Calculated properties

Pb substituting for V in YVO4 (space group I41/amd) (1 in 6) was studied in r2SCAN, where its length of lattice vector a equals 7.165 angstrom, its c-axis length equals 6.433 angstrom, its average nearest-neighbor distance at the 4-coordinate dopant site equals 2.010 angstrom and its ΔV_atom/V_atom equals 3.420 %.
Within r2SCAN, Fe(Au) (4-fold site) in Au3Ni3Te8 (space group R-3m) (substitution level 1/6) (remark: doubtful) is found to have a length of lattice vector a of 7.812 angstrom, a c-axis length of 19.80 angstrom, an average nearest-neighbor distance at the 4-coordinate dopant site of 2.554 angstrom and a ΔV_atom/V_atom of -0.659 %.
Cd substituting for Zn in LiNbO3-type ZnGeO3 (space group R3c) (1 in 8) was studied in r2SCAN, where its length of lattice vector a equals 5.051 angstrom, its c-axis length equals 13.04 angstrom, its average nearest-neighbor distance at the 3-coordinate dopant site equals 2.110 angstrom and its ΔV_atom/V_atom equals 1.283 %.
Within r2SCAN, In2PtRhBa (space group P4/nmm) is found to have a length of lattice vector a of 4.692 angstrom and a c-axis length of 10.89 angstrom.
Within r2SCAN, Ag(Zn) (site 1 of 3) in Zn2Ni3Ti (space group P-3m1) (substitution level 1/12) is found to have a length of lattice vector a of 4.099 angstrom, a c-axis length of 10.03 angstrom, an average nearest-neighbor distance at the 8-coordinate dopant site of 2.619 angstrom and a ΔV_atom/V_atom of 0.926 %.
ZnNi2V (space group P4/mmm) was studied in r2SCAN, where its length of lattice vector a equals 2.565 angstrom, its c-axis length equals 7.040 angstrom, its calculated density equals 8.380 g/cc, its mean nearest-neighbour (NN) spacing equals 2.524 angstrom and its minimum atomic pair distance r_min equals 2.521 angstrom.
Na(Hg) in zincblende HgSe (space group F-43m) (substitution level 1/16) was studied in r2SCAN, where its length of lattice vector a equals 6.188 angstrom, its average nearest-neighbor distance at the 4-coordinate dopant site equals 2.772 angstrom and its ΔV_atom/V_atom equals 0.172 %.
Pb(Al) in AlCo4Ti3 (space group P4/mmm) (substitution level 1/4) was studied in r2SCAN, where its length of lattice vector a equals 4.207 angstrom, its c-axis length equals 5.955 angstrom, its average nearest-neighbor distance at the 8-coordinate dopant site equals 2.675 angstrom and its ΔV_atom/V_atom equals 2.441 %.
Mn3Si (space group Fm-3m) was studied in PBEsol (remark: doubtful), where its length of lattice vector a equals 5.567 angstrom, its calculated density equals 7.428 g/cc, its mean nearest-neighbour (NN) spacing equals 2.410 angstrom and its minimum atomic pair distance r_min equals 2.410 angstrom. Experimentally, it has a = 5.722 Å (cubic DO3 (ordered Fe3Al type), powder X-ray diffraction) and a density of 6.71 g/cm³ (low temperature form, pycnometry).
tetrataenite (FeNi) was studied in PBEsol, where its length of lattice vector a equals 2.469 angstrom, its c-axis length equals 3.535 angstrom, its calculated density equals 8.829 g/cc, its mean nearest-neighbour (NN) spacing equals 2.469 angstrom and its average distance between Fe and its 12 nearest neighbours equals 2.479 angstrom. Experiment gives FeNi (P4/mmm) a = 2.533, c = 3.582 Å (tetrataenite, X-ray diffraction). Experiment gives FeNi (tetrataenite, P4/mmm) a density of 8.275 g/cm³ (calculated from cell).
Within r2SCAN, WTaGeSi3 (space group P4mm) is found to have a length of lattice vector a of 3.267 angstrom and a c-axis length of 8.064 angstrom.
In substituting for Hf in Co2HfSi2 (space group I4/mmm) (11.1% In) was studied in r2SCAN, where its length of lattice vector a equals 3.716 angstrom, its c-axis length equals 9.525 angstrom, its average nearest-neighbor distance at the 16-coordinate dopant site equals 2.951 angstrom and its ΔV_atom/V_atom equals 0.656 %.
Within r2SCAN, Zn3Cd3S4Se2 (space group P-4m2) is found to have a length of lattice vector a of 4.020 angstrom and a c-axis length of 17.36 angstrom.
Ga2Zr2La (space group I4/mmm) was studied in r2SCAN, where its length of lattice vector a equals 4.355 angstrom and its c-axis length equals 12.53 angstrom.
I(S) (site 1 of 2) in Zn3S2Te (space group P3m1) (x_I = 5.56%) was studied in r2SCAN, where its length of lattice vector a equals 4.030 angstrom, its c-axis length equals 9.823 angstrom, its average nearest-neighbor distance at the 4-coordinate dopant site equals 2.821 angstrom and its ΔV_atom/V_atom equals 2.709 %.
Pt(Ge) in stannite ZnCu2GeTe4 (substitution level 1/4) was studied in r2SCAN, where its length of lattice vector a equals 6.047 angstrom, its c-axis length equals 11.80 angstrom, its average nearest-neighbor distance at the 4-coordinate dopant site equals 2.585 angstrom and its ΔV_atom/V_atom equals -0.905 %.
A (001) film of Pt6Ni2Al (about 8 Å thick (on the ordered crystal's own axes)) was studied in PBEsol, where its length of lattice vector a equals 3.856 angstrom, its unit-cell parameter b equals 8.392 angstrom, its mean nearest-neighbour (NN) spacing equals 2.545 angstrom and its vertical height h between the lowest and highest atoms equals 6.409 angstrom.
Within PBEsol, Ni3Co5Ru2 (space group P3m1) is found to have a length of lattice vector a of 2.534 angstrom and a c-axis length of 20.00 angstrom.
V2TiHfO8 (space group Imm2) was studied in r2SCAN, where its length of lattice vector a equals 6.458 angstrom, its unit-cell parameter b equals 6.597 angstrom and its c-axis length equals 6.027 angstrom.
Within PBEsol, Ga2Ce (space group P6/mmm) is found to have a length of lattice vector a of 4.222 angstrom and a c-axis length of 4.121 angstrom. In experiments on it, a = 4.31, c = 4.31 Å (C32).
Within r2SCAN, O(S) (site 4 of 4) in PdK4P2S8 (space group P-1) (substitution level 1/16) is found to have a length of lattice vector a of 6.405 angstrom, a unit-cell parameter b of 6.845 angstrom, a c-axis length of 9.061 angstrom, an average nearest-neighbor distance at the 2-coordinate dopant site of 1.849 angstrom and a ΔV_atom/V_atom of -1.147 %.
Within r2SCAN, Au(Pd) (9-fold site) in Ga2Pd5Ba (space group Immm) (substitution level 1/20) is found to have a length of lattice vector a of 4.047 angstrom, a unit-cell parameter b of 7.149 angstrom, a c-axis length of 10.32 angstrom, an average nearest-neighbor distance at the 9-coordinate dopant site of 2.836 angstrom and a ΔV_atom/V_atom of 0.647 %.
Within r2SCAN, N substituting for S (2-fold site) in InAlS2 (space group C2/m) (1 in 16) is found to have a length of lattice vector a of 10.73 angstrom, a unit-cell parameter b of 5.724 angstrom, a c-axis length of 6.685 angstrom, an average nearest-neighbor distance at the 2-coordinate dopant site of 1.800 angstrom and a ΔV_atom/V_atom of 0.351 %.
Within r2SCAN, B(Pt) (site 1 of 3) in PtS (space group P42/m) (substitution level 1/16) is found to have a length of lattice vector a of 6.415 angstrom, a c-axis length of 6.581 angstrom, an average nearest-neighbor distance at the 4-coordinate dopant site of 2.105 angstrom and a ΔV_atom/V_atom of -1.624 %.